GGA-PBEsol run on La-Zn-Al compound LaZnAl3 in I-4m2, no. 119, on the lattice of LaZnGa3 finished: mean density of states in a window of roughly ±0.2 eV centred on E_F = 0.282 states/eV per atom, direction-averaged ω_p = 3.481 eV, basal-plane Drude plasma energy ħω_p = 3.721 eV, free-carrier plasma energy in the c direction = 2.944 eV, direction-averaged ρλ = 25.27 10⁻¹⁶ Ω m², basal-plane ρλ = 23.04 10⁻¹⁶ Ω m²
HSEsol run on Ti-Zn-Ga compound Ti2ZnGa in P4/mmm, no. 123 finished: mean density of states in a window of roughly ±0.2 eV centred on E_F = 0.609 states/eV per atom, average v_F = 3.466 10⁵ m/s, Voigt–Reuss–Hill shear modulus = 55.40 GPa, E_VRH = 145.8 GPa, second-order elastic constant C11 = 205.5 GPa, second-order elastic constant C12 = 76.28 GPa
r2SCAN+rVV10 run on tin monoxide (SnO) in Pca2_1, no. 29, at 4 GPa (remark: doubtful: the cell's symmetry or starting geometry may have kept it from a lower structure) finished: cell volume per atom = 16.0 Å³/atom [observed: SnO (P4/nmm) at ambient pressure: volume 17.46 Å³/atom (diffraction)]
LDA run on Ca2SeH2 in P-3m1 finished: frequency of the lowest Γ-point optical mode (negative values denote imaginary frequencies) = 158.2 cm⁻¹
rVV10 run on V2Sn3S7Se3 in P3m1, no. 156 finished: formation energy = -0.54 eV per atom
WC run on Sr-Ag-Sn compound SrAgSn3 in I4mm, no. 107 finished: mean density of states in a window of roughly ±0.2 eV centred on E_F = 0.309 states/eV per atom
GGA-PBEsol run on Pb2SnMgSe4 in Pm finished: cell volume per atom = 30.2 Å³/atom
r²SCAN run on In2Al2P3As in R3m, no. 160, -1% uniaxial strain along [0001] finished: mean transverse strain ε_trans = 0.225 %
optB88-vdW run on lithium silver niobium selenide (LiAg2NbSe4) in P-42m, no. 111 finished: cell volume per atom = 29.6 Å³/atom
GGA-PBEsol run on cesium potassium sodium hydride (CsK2Na2H5) in C2/m, no. 12 finished: harmonic mean of the directional hole effective masses = 1.393 m_0, Voigt–Reuss–Hill shear modulus = 7.66 GPa, E_VRH = 18.91 GPa, frequency of the highest optical mode at Γ in the computed cell = 777.1 cm⁻¹, mixing enthalpy with respect to C2/m CsK4H5 and C2/m CsNa4H5 = 22.64 meV per atom, VRH Poisson's ratio = 0.234
mBEEF run on lanthanum cobalt silver silicide (La2Co3AgSi4) in C222, no. 21 finished: mean density of states in a window of roughly ±0.4 eV centred on E_F = 0.489 states/eV per atom, spin polarization near the Fermi level = 0.50 %, largest local magnetic moment (spin contribution) = 1.395 μB
r2SCAN+D4 run on Cs2LaBiTe4 in P2/m (remark: doubtful: it includes the strain energy of another functional's geometry) finished: formation energy = -1.23 eV per atom
LDA run on gold vanadium telluride (Au3VTe4) in P-43m, no. 215 (remark: doubtful) finished: CBM effective mass = 1.22 m_0
GGA-PBEsol run on scandium silver telluride (ScAgTe2) in P-42_1m, no. 113 (remark: without LO-TO splitting) finished: maximum zone-center phonon frequency (no LO-TO splitting) = 201 cm⁻¹
PBE0 run on NaIn2I3 in Immm finished: computed direct band gap = 3.102 eV
optB86b-vdW run on Ba2YZrO6 in C2/m, -1.2% biaxial strain in the (001) plane finished: computed E_gap = 0.00 eV
r2SCAN+rVV10 run on Mn-Ru-Al-In compound Mn2Ru4Al3In3 in I4/mmm, no. 139 finished: mean density of states in a window of roughly ±0.4 eV centred on E_F = 0.441 states/eV per atom, spin polarization near the Fermi level = -27.86 %, largest local magnetic moment (spin contribution) = 3.614 μB
MACE-MPA-0 (machine-learned potential) run on strontium calcium tin oxide (SrCa3Sn2O8) in Pm, no. 6 finished: cell volume per atom = 14.0 Å³/atom
HISS run on K2Li4AsSb in Pmm2 finished: CBM effective mass = 0.28 m_0
r²SCAN run on GaAlPSb in P-4m2, at 6 GPa finished: cell parameter a = 4.002 Å, unit-cell parameter c = 11.35 Å, mass density = 4.555 g/cm^3, mean NN distance = 2.408 Å, shortest Sb–neighbor distance in the first coordination shell = 2.543 Å, d_max from Sb to its first coordination shell = 2.559 Å
GGA-PBEsol run on magnesium rhodium boride (MgRh3B) in Pm-3m, no. 221 finished: cell volume per atom = 13.3 Å³/atom
LDA run on BeCd2STe2 in Cm finished: cell volume per atom = 25.4 Å³/atom
AM05 run on scheelite-type hafnium germanate, +2.4% biaxial strain in the (001) plane finished: cell volume per atom = 10.6 Å³/atom [observed: unstrained HfGeO4 (I41/a): volume 10.34 Å³/atom (diffraction)]
GGA-PBEsol run on strontium manganese chloride (SrMn2Cl6) in P-31m, no. 162 finished: compression modulus = 37 GPa
HISS+SOC run on MgCu5 in P6/mmm finished: mean density of states in a window of roughly ±0.2 eV centred on E_F = 0.246 states/eV per atom
LDA run on antifluorite potassium sulphide finished: Voigt–Reuss–Hill shear modulus = 10.58 GPa, E_VRH = 27.62 GPa, second-order elastic constant C11 = 39.61 GPa, second-order elastic constant C12 = 15.53 GPa, second-order elastic constant C44 = 9.71 GPa
GGA-PBEsol run on Ti2V3S4Se6 in P3m1, no. 156 finished: net magnetic moment μ = 0.12 μB per atom
r²SCAN run on Sr-Sc-Ag compound SrScAg5 in I-4m2, no. 119 (remark: without LO-TO splitting) finished: maximum zone-center phonon frequency (no LO-TO splitting) = 225 cm⁻¹
LDA run on GeSb2Se4 in R-3m, no. 166 finished: cell volume per atom = 24.3 Å³/atom
HSE06 run on ScAl2N3 in Immm finished: computed direct band gap = 3.494 eV
HISS run on BaYSe2F in P4/mmm, no. 123, -3% biaxial strain in the (001) plane finished: computed E_gap = 2.62 eV
WC run on CsRb3Br3I in Amm2, no. 38 finished: CBM effective mass = 0.37 m_0